Simulation summary

compound; space group; system; functional; remark; result
orthorhombic Sc3HfN4; No. 65; boron at an interstitial site; DFT (r2SCAN); -; "binding energy (BE) of one additional B atom -5.03 eV; V(host + one B atom) − V(host) 14.7 Å³; change in total cell magnetisation on addition of one boron atom 0.00 Bohr magnetons"
rock-salt SnSb; Fm-3m; -; r2SCAN+rVV10; -; magnetic moment per atom 0.0 μB per atom
Pd7Se2; P21/c; (10-2) surface, slab: large; DFT (r2SCAN); -; r²SCAN adsorption energy of S -1.13 eV
tetragonal La2BiO2; No. 139; -; DFT (r2SCAN); -; magnetic moment per atom 0.0 μB per atom
trigonal MoSeS; No. 164; selenium-site bismuth; a hydrogen-like model (on r2SCAN+rVV10's band mass); a hydrogen-like estimate; "acceptor transition level relative to the valence band maximum 0.10 eV; deepest defect energy level (above the VBM or below the CBM, whichever is closer) 0.10 eV"
BaAl4; I4/mmm; face: (0 0 1); DFT (r2SCAN); -; "surface energy of the most stable (001) termination 0.45 J m-2; electron work function ϕ of the (001) facet in its energetically favoured termination 2.00 eV"
In3SbS6; P21/m; -; r2SCAN+rVV10; -; ΔEf -0.6 eV/atom
hexagonal Hf2TaAlC2; No. 194; -; DFT (r2SCAN); -; "shear modulus G 130 GPa; Young's modulus of elasticity 315 GPa"
NbGaGe; Cmcm; -; DFT (r2SCAN); -; B0 145 GPa
rhombohedral Ag2Pt3IrSe8; No. 166; -; r2SCAN+rVV10; -; "density 8.88 g/cm3; ΔE vs. competing phases 31 meV/atom; energy of cohesion 4.19 eV/atom; density of states at the Fermi level 0.36 per eV per atom"
trigonal Co2Al; No. 164; -; DFT (r2SCAN); -; atomic volume 11 A^3/atom
HfAg; P4/nmm; -; DFT (r2SCAN); -; "degree of elongation of the equilibrium particle shape 1; particle flatness (Wulff model) 1.31; relative area of the most exposed facet family in the Wulff construction 20 %; weighted surface energy of the Wulff shape 1.70 J m-2; E_f of a 5 nm nanoparticle 0.150 eV/atom; Wulff crystal sphericity 0.95"
tetragonal double perovskite Sr2ZnWO6; -; -; a hybrid's calculation of manganese's light (HSE06 ΔSCF on r2SCAN+U's structure, scaled to measurement); relaxed in a mixed state, so perhaps too high; emission energy Eem of Mn²⁺ 1.578 eV
orthorhombic PbGeSe2; No. 26; (100) surface; r2SCAN+rVV10; -; surface energy σ 0.5 J m-2
La3GaTe2; Fddd; (010) surface; DFT (r2SCAN); -; work function 3.3 eV
tetragonal Ba2AcPt; No. 129; -; DFT (r2SCAN); -; atomic volume 48 A^3/atom
orthorhombic RbBaTaS4; No. 62; neutral sulfur vacancy, S-rich regime; DFT (r2SCAN); -; ΔEf 4.1 eV
Y3Ir3Al; Cmcm; (010) surface; DFT (r2SCAN); -; work function 2.4 eV
Ba2ZnUO6; Fm-3m; -; r2SCAN, for its lowest face; -; "surface energy 0.83 J m-2; surface IP 4.65 eV"
trigonal K2Hg6Sn; No. 164; -; DFT (r2SCAN); -; magnetic moment per atom 0.0 μB per atom
Ag4CrIr3(SO4)8; P-1; -; r2SCANh; the magnetic order is undecided; "maximum on-site magnetic moment 2.44 Bohr magnetons; volume magnetization μ0M 0.06 T"
orthorhombic TiPd3Al; No. 63; neutral palladium vacancy; DFT (r2SCAN); -; net moment change per monovacancy (ΔM_vac) 0.00 Bohr magnetons
orthorhombic Cu3PSe4; No. 31; (110) surface; DFT (r2SCAN); -; ionization potential 4.8 eV
orthorhombic NdThCo4; No. 47; -; DFT (r2SCAN); 4f moments left out; magnetic moment per atom 0.0 μB per atom
yttrium gallium garnet (Y3Ga5O12); -; (110) surface; DFT (r2SCAN); -; ionization potential 6.0 eV
monoclinic HfTeSe; No. 11; (001) surface; r2SCAN+rVV10; -; surface energy σ 0.1 J m-2
cubic Cu2CoO4; No. 227; (110) surface; r2SCAN+U+rVV10; -; surface energy σ 1.6 J m-2
orthorhombic Ca3MgO4; No. 65; lithium at an interstitial site; a hydrogen-like model (on r2SCAN's band mass); a hydrogen-like estimate; "donor depth below Ec 0.03 eV; deepest defect energy level (above the VBM or below the CBM, whichever is closer) 0.03 eV"
tetragonal Be2TeSe; No. 122; -; r2SCAN+rVV10; -; "density 4.75 g/cm3; ΔE vs. competing phases 27 meV/atom; energy of cohesion 3.92 eV/atom"
Fe3Co; P4/mmm; -; DFT (r2SCAN); -; "density 8.21 g/cm3; ΔE vs. competing phases 5 meV/atom; energy of cohesion 4.81 eV/atom; density of states at the Fermi level 0.31 per eV per atom"
triclinic Ga28Al3SbO48; No. 1; -; r2SCANh; -; magnetic moment per atom 0.0 μB per atom
cubic Sc4C3; No. 220; hydrogen at an interstitial site; DFT (r2SCAN); -; "V(host + one H atom) − V(host) 3.7 Å³; change in total cell magnetisation on addition of one hydrogen atom 0.00 Bohr magnetons"